With mBJ, we obtain for MgCdPb2O4 (Pm) (+1.8% shear strain between [001] and [010]) (remark: doubtful) a directionally averaged hole effective mass (harmonic mean) of 3.040 mₑ.
Calculations on ScBi2FeO6 (R3) (-1% biaxial strain in the (0001) plane) with PBE+U (remark: doubtful) yield a directionally averaged hole effective mass (harmonic mean) of 1.823 mₑ.
With WC, we obtain for rhombohedral SrBa2TeO6 (R-3) (remark: doubtful) a directionally averaged hole effective mass (harmonic mean) of 3.992 mₑ.
With r²SCAN+rVV10, we obtain for orthorhombic ordered W0.5Mo0.5Te2 (Pmma) (remark: doubtful) a directionally averaged hole effective mass (harmonic mean) of 1.359 mₑ.
With DFT-r2SCAN, we obtain for tetragonal Zr3PbBa2O9 (P4/mmm) (5 GPa) (remark: doubtful) a directionally averaged hole effective mass (harmonic mean) of 1.583 mₑ.
With DFT-r2SCAN, we obtain for tetragonal ordered GeHf0.5Zr0.5O3 (P4mm) a directionally averaged hole effective mass (harmonic mean) of 0.747 mₑ.
Calculations on orthorhombic ordered Tl3Si0.5Ge0.5F7 (Cmmm) (3 GPa) with LAK yield a directionally averaged hole effective mass (harmonic mean) of 1.126 mₑ.
With DFT-PBEsol, we obtain for Te2Nb2O9 (Fdd2) (remark: doubtful) a directionally averaged hole effective mass (harmonic mean) of 1.468 mₑ.
With GFN1-xTB (tight binding), we obtain for monoclinic ordered Ge0.5Si2.5N4 (Pm) (+2.4% equibiaxial strain in (010), other strain components zero) a directionally averaged hole effective mass (harmonic mean) of 1.967 mₑ, a ΔE vs. the undeformed cell of 17.58 meV per atom and a mean in-plane stress σ∥ (positive = tensile) of 9.622 GPa.
With PBEsol+D3(BJ), we obtain for Ga2TeSe (P63mc) (remark: doubtful: the gap is so narrow that the bands may be inverted) a directionally averaged hole effective mass (harmonic mean) of 0.133 mₑ.
Calculations on tetragonal ordered In0.5Ga0.5P0.5As0.5 (P-4m2) with PBE+SOC yield a directionally averaged hole effective mass (harmonic mean) of 0.079 mₑ.
With PBE+D3, we obtain for monoclinic ZnCd2BeSe4 (Pm) ((100) biaxial strain, ε = -0.75%) a directionally averaged hole effective mass (harmonic mean) of 0.278 mₑ.
Calculations on rhombohedral GaS (R3m) with PBE+D3(BJ) yield a directionally averaged hole effective mass (harmonic mean) of 0.400 mₑ.
Calculations on monoclinic Al12As9SbP2 (Pm) ((010) biaxial strain, ε = +2.4%) with DFT-PBEsol yield a directionally averaged hole effective mass (harmonic mean) of 0.228 mₑ.
Calculations on monoclinic VTaAl2O8 (Cm) with DFT-PBEsol yield a directionally averaged hole effective mass (harmonic mean) of 3.203 mₑ.
With DFT (LDA), we obtain for trigonal ZnF2 (P3121) a directionally averaged hole effective mass (harmonic mean) of 2.758 mₑ.
Calculations on trigonal Ga2AlIn3P6 (P31m) (+2% equibiaxial strain in (0001), other strain components zero) with PBE+D4 yield a directionally averaged hole effective mass (harmonic mean) of 0.213 mₑ.
Calculations on Zn4S2SeTe (Pmm2) (-3% biaxial strain in the (010) plane) with DFT-PBEsol yield a directionally averaged hole effective mass (harmonic mean) of 0.278 mₑ, a ΔE vs. the undeformed cell of 16.11 meV per atom and a mean in-plane stress σ∥ (positive = tensile) of -3.817 GPa.
With r²SCAN+D3(BJ), we obtain for MgZnSn2O6 (R3) (+1.5% biaxial strain in the (0001) plane, other dimensions held) a directionally averaged hole effective mass (harmonic mean) of 2.130 mₑ.
Calculations on orthorhombic ordered KCl0.75Br0.25 (Pmmm) ((010) biaxial strain, ε = +2.4%) with DFT-PBE yield a directionally averaged hole effective mass (harmonic mean) of 1.011 mₑ.
Calculations on a sheet of MgP2SnS6 (-0.8% biaxial strain in its plane) with DFT-r2SCAN yield a directionally averaged hole effective mass (harmonic mean) of 0.841 mₑ, a ΔE vs. the undeformed cell of 1.177 meV per atom and an average in-plane stress σ2D (+ tensile, − compressive) of -0.619 N/m.
Experimentally, unstrained MoS2 (2H, P63/mmc) has a hole mass of 0.8 m_e (in the basal plane, 20 K, ARPES). Calculations on 3R-MoS2 (R3m) (+2.4% uniaxial strain along [11-20], other dimensions held) with non-SCC DFTB+LJ (tight binding) yield a directionally averaged hole effective mass (harmonic mean) of 0.614 mₑ.
Calculations on monoclinic TiZrPbCaO6 (Pm) ((010) biaxial strain, ε = +2%) with SCAN (remark: doubtful) yield a directionally averaged hole effective mass (harmonic mean) of 1.931 mₑ.
With DFT-r2SCAN, we obtain for monoclinic GaAlSc4N6 (C2) (lattice parameters set to Sc4AlInN6 values) a directionally averaged hole effective mass (harmonic mean) of 0.479 mₑ.
Calculations on SnGeSeTe (R3m) with DFT (LDA) (remark: doubtful) yield a directionally averaged hole effective mass (harmonic mean) of 0.186 mₑ.
With DFT-PBEsol, we obtain for orthorhombic ordered AlP0.6As0.4 (Imm2) a directionally averaged hole effective mass (harmonic mean) of 0.408 mₑ, a GH of 43.20 GPa, a Young's modulus (Voigt–Reuss–Hill average) of 110.0 GPa, a Hill-averaged Poisson ratio of 0.273 and an empirical Vickers hardness estimate of 6.523 GPa.
Experimentally, CdS (P63mc) has a hole mass of 0.8 m_e (wurtzite). Calculations on wurtzite CdS (P63mc) with mBJ yield a directionally averaged hole effective mass (harmonic mean) of 0.586 mₑ.
With DFT-r2SCAN, we obtain for YGaO3 (R32) (remark: doubtful) a directionally averaged hole effective mass (harmonic mean) of 1.998 mₑ.
With DFT-r2SCAN, we obtain for tetragonal Sn3PbBa2O9 (P4/mmm) (+3% strain along the [100] axis, no transverse cell relaxation) (remark: doubtful) a directionally averaged hole effective mass (harmonic mean) of 1.171 mₑ and a ΔE vs. the undeformed cell of 9.749 meV per atom.
With DFT-PBEsol, we obtain for trigonal MgSiN2 (P3m1) (12 GPa) (remark: doubtful) a directionally averaged hole effective mass (harmonic mean) of 0.993 mₑ.
Calculations on orthorhombic Ta2O5 (Pmmn) with GLLB-SC yield a directionally averaged hole effective mass (harmonic mean) of 2.567 mₑ.
With r²SCAN+rVV10, we obtain for rhombohedral AuNaC2N2 (R-3) (7.5 GPa) (remark: doubtful) a directionally averaged hole effective mass (harmonic mean) of 0.105 mₑ.